| crystal | space group | case | theory | calculated VBM–CBM gap [eV] | measured |
|---|---|---|---|---|---|
| Ga6N2P3As | Cm, No. 8 | - | HSE06 | 0.37 | - |
| PbSnPt10 | Pmmm, No. 47 | - | PBEsol | 0.00 | - |
| CuTa | Pm-3m, No. 221 | - | HSE06 | 0.00 | - |
| CuCaOSe | P4/nmm, No. 129 | - | LDA | 0.00 | - |
| PbSn4Si3 | Amm2, No. 38 | - | v2-sregTM | 0.00 | - |
| IrAgCuBr6 | R3, No. 146 | - | r2SCAN+D3(BJ) | 0.00 | - |
| Al2Zn2Ti2Hf | C2/m, No. 12 | +2.25% biaxial strain in the (001) plane | HSE06 | 0.00 | - |
| V2Cu6S4TeSe3 | Cm, No. 8 | +0.5% biaxial strain in the (001) plane | HSE06 | 1.64 | - |
| AlGaSSe2 | Cm | Cm order with 71% unlike pairs | vdW-DF3-opt1 | 1.62 | - |
| WTaS2Te2 | P3m1, No. 156 | -1.2% biaxial strain in the (0001) plane | HSE06+D3(BJ) | 0.00 | - |
| GaInCu2Te4 | Amm2, No. 38 | - | HSE06 | 0.54 | GaInCu2Te4 (alloy, I-42d): band gap = 1.27 eV (film, optical absorption) |
| Zr3Br2Cl4 | P3m1, No. 156 | - | HSEsol | 1.03 | - |
| TlNa2PO4 | I-42m, No. 121 | - | DSH | 6.17 | - |
| Nb2Se3 | P21/m | +1.2% biaxial strain in the (100) plane | optB88-vdW | 0.00 | unstrained Nb2Se3 (P21/m): band gap = 0 eV (a metal, no gap) |
| CaSbNO2 | I4/mcm | - | sX-LDA | 1.24 | - |
| In6S2Te7 | C2/m, No. 12 | - | SG4 | 0.00 | - |